Calculated properties

1. chalcopyrite CuInS2 (I-42d): DFT-r2SCAN average total dielectric constant (electronic + ionic) 12.2, average polar optical phonon energy ħω_po 35 meV, mean phonon frequency 23 meV [expt.: static permittivity 10.2 (4.2 K, exciton series in photoluminescence)]
2. GaInSe3TeZn (P1): r2SCAN and r2SCAN+rVV10 (remark: signs depend on the cell's orientation) r52 (ionic) 0.71 pm/V, r41 (ionic) 0.69 pm/V, r63 (ionic) 0.25 pm/V, r22 (ionic) 0.39 pm/V, r43 (ionic) 0.46 pm/V, r23 (ionic) -0.18 pm/V